ScAlNb₂O₈ [Cm, no. 8] | optB88-vdW | calculated largest energy gap near the Fermi level: 3.282 eV | calculated energy gap between occupied and unoccupied states: 3.282 eV
NbRu₂Al [Fm3̄m, no. 225], Fe-on-Al substitution, on 1 of 8 sublattice sites | r²SCAN | substitution energy: 2.28 eV
CuH6N2Br [C2/c] | rVV10 | lattice parameter along the a axis: 6.850 angstrom | b: 12.61 angstrom | lattice parameter c: 5.716 angstrom [experiment: a = 6.602, b = 12.879, c = 5.861 Å (single crystal, 100 K, single-crystal diffraction, on the paper's own axes)]
ditantalum pentoxide [Cmmm, no. 65] | CAM-B3LYP | calculated largest energy gap near the Fermi level: 6.779 eV | calculated energy gap between occupied and unoccupied states: 6.779 eV [experiment: Ta2O5 (phase not stated): band gap 4.0 eV (approximate)]
Ni3Cu [C2/m], Cd substituting for Cu, 1 in 9 | GGA-PBEsol (remark: doubtful) | net magnetic moment of the simulation cell (spin only): 14.17 μ_B
Mn4AlGe [Pmc21], neutral Mn-on-Al antisite, 24-atom cell, from the pure elements | optB86b-vdW (remark: doubtful: it includes the strain energy of another functional's geometry) | defect formation energy: 1.82 eV
Ti3Se2 [I4/mmm] | r2SCAN+D3(BJ) | formation energy from the elements: -1.07 eV per atom
TiCo₅ [Cmmm, no. 65], (100) surface, 3.5 Å thick | r²SCAN (remark: doubtful) | calculated energy gap: 0.00 eV
chalcopyrite silver selenogallate [I4̄2d, no. 122] | r²SCAN | lattice parameter along the a axis: 6.018 angstrom | lattice parameter c: 10.99 angstrom [experiment: a = 5.985, c = 10.9 Å (chalcopyrite, 298 K)]
In₅Ga₂Sn₄ [C2/m, no. 12], neutral missing Ga atom, 33-atom cell, chemical potentials of the pure elements | LDA (remark: doubtful: it includes the strain energy of another functional's geometry) | defect formation energy: 0.34 eV
Zr₃CAs [Cmcm, no. 63], (110) surface, 13.3 Å thick | r2SCAN+rVV10 | work function: 3.53 eV
half-Heusler ScNiBi, (110) surface, 10.9 Å thick | GGA-PBEsol | calculated energy gap: 0.00 eV
BeZn₃S₄ [I4̄2m, no. 121], (100) surface, 13.1 Å thick | HSE | calculated minimum vertical band gap: 2.391 eV
FeAl5 [Pmma], (001) surface, 20.8 Å film | HSE | density of states N(E) averaged over approximately E_F ± 0.2 eV: 0.270 states/eV per atom
ordered In₀.₄Al₀.₆P [C2, no. 5], (100) surface, 13.3 Å thick | HSE | ionisation energy: 5.08 eV
Hf2VN3 [P-3m1] | optB88-vdW (remark: doubtful: it includes the strain energy of another functional's geometry) | formation energy from the elements: -1.79 eV per atom